DFT results

| Formula | Symmetry | Case | Theory | Result | experiment |
|---|---|---|---|---|---|
| cubic Rb2SiH6 | Fm-3m | - | OFR2 | formation energy per atom -0.2 eV atom⁻¹ | - |
| Ga4AlP4As | Imm2 | -0.8% biaxial strain in the (010) plane | DFT-PBEsol | lowest zone-center optical phonon frequency (negative if imaginary) 66.92 cm^-1 | - |
| trigonal Al2P | P-3m1 | - | hybrid DFT (HSE06) | computed band-gap energy 0.0 eV | - |
| orthorhombic PdFe | Fddd | - | DFT (r2SCAN) | magnetic moment 1.8 Bohr magnetons per atom | Fe0.5Pd0.5 (alloy, Fm-3m): saturation moment per atom 1.586 μB |